Compound, Symmetry, System, Method, Remark, Calculated band gap [eV], measured
SnTiS4, "P2/m, monoclinic", "sheet, layer number N = 1", PBE+D3(BJ), doubtful: the gap is so narrow that the bands may be crossed or inverted, 0.02, -
BaZrO3, I4/mcm, "(100) surface, 11.9 Å film", PBE0@PBE, -, 6.06, "bulk BaZrO3 (perovskite, Pm-3m): band gap 5.0 eV (powder, optical spectroscopy)"
ZnCdCl4, "C2/m, monoclinic", -, HSE06@PBE, -, 4.95, -
CaF2-type nickel disilicide, -, "(110) slab, 5.7 Å thick film", DFT (PBEsol), -, 0.00, -
24H-cadmium diiodide, -, "sheet, 2-layer-thick film", optB88-vdW, -, 2.51, bulk CdI2 (phase not stated): band gap 3.5 eV
BiSbP2O10, P-1, -, HSE06 hybrid DFT, -, 2.73, -
ZrHfCo4Si3Ge, "Amm2, orthorhombic", -, WC, -, 0.00, -
Cd3MgO4, "Amm2, orthorhombic", -, DFT-LDA, -, 0.22, -
ZnMg3O4, "C2/m, monoclinic", "(010) slab, 4.5 Å thick film", DFT (PBEsol), -, 0.66, -
YCl3 (yttrium trichloride), "C2/m, monoclinic", "sheet, layer number N = 1", DFT (PBE), -, 5.01, -
HfGeO4, Cmmm, "(100) surface, 9.8 Å film", DFT (PBEsol), -, 0.74, -
Ga2Te2ClI, "P2/m, monoclinic", "sheet, 3-layer-thick film", HSE06@PBE, -, 2.33, -
3C-SiC, F-43m, "(110) surface, 6.2 Å film, hydrogen-capped", HSE06@PBE, -, 3.45, "bulk SiC (3C, F-43m): band gap 2.39 eV"
TlSe-type thallium monosulfide, -, -, optB86b-vdW, -, 0.58, band gap 0.9 eV
Rb2KScH6, Fm-3m, -, HSE03, -, 4.08, -
WC-type niobium(III) nitride, -, "(11-20) slab, 4.4 Å thick film", r2SCAN meta-GGA, -, 0.00, "bulk NbN (Fm-3m): band gap 0 eV (a metal, no gap)"
InGaAl2Sb4, Cm, "(010) surface, 11.0 Å film", DFT-LDA, -, 0.60, -
HfSeTe, P-3m1, "sheet, 4 layers", DFT (PBE), -, 0.00, -
α-zirconium monosilicide, "Pnma, orthorhombic", "(100) slab, 10.4 Å thick film", optB88-vdW, -, 0.00, "bulk ZrSi (B27, Pnma): band gap 0 eV (metallic, no gap)"
ZrHf2S6, "C2/m, monoclinic", "sheet, layer number N = 1", HSE06@PBE, -, 2.10, -
FePTe3, "R-3, rhombohedral", "sheet, layer number N = 1", rev-vdW-DF2, doubtful: the gap is so narrow that the bands may be crossed or inverted, 0.05, -
Ba4ZrTiSn2O12, I4/mmm, -, r²SCANh, -, 3.67, -
Zn5Se2Te3, "R3m, rhombohedral", "(11-20) slab, 4.3 Å thick film", DFT (PBE), -, 2.33, -
LaYO3, P3m1, "(11-20) surface, 7.6 Å film", PBE0@PBE, -, 4.98, -
GaInZnTe4, "I-4, tetragonal", -, DFT (PBEsol), -, 0.94, -
clinopyroxene magnesium metagermanate, -, "(001) slab, 5.1 Å thick film", DFT (PBEsol), -, 2.88, "bulk MgGeO3 (Pbca): optical gap 5.68 eV (polycrystal, 295 K, diffuse reflectance)"
RhZn5Ti2, "I4/mmm, tetragonal", -, DFT (PBE), -, 0.00, -
SnGeSe2, "Cmc2_1, orthorhombic", "(110) slab, 8.3 Å thick film", HSE06@PBE, -, 1.24, -
HfO2 (hafnium(IV) oxide), "Pbca, orthorhombic", "(001) slab, 5.0 Å thick film", DFT (PBEsol), -, 3.26, bulk HfO2 (phase not stated): band gap 5.8 eV (approximate value)
rhombohedral elemental bismuth, -, "(0001) slab, 15.3 Å thick film", DFT (PBE), -, 0.00, "bulk Bi (R-3m): smallest direct gap 0.01 eV (0 K, L-point gap of a semimetal, indirect band overlap)"
Ca2PI, R-3m, "(11-20) surface, 8.6 Å film", DFT-LDA, -, 1.35, -
CoRh, "Pmmn, orthorhombic", "(100) slab, 9.1 Å thick film", r2SCAN meta-GGA, -, 0.00, -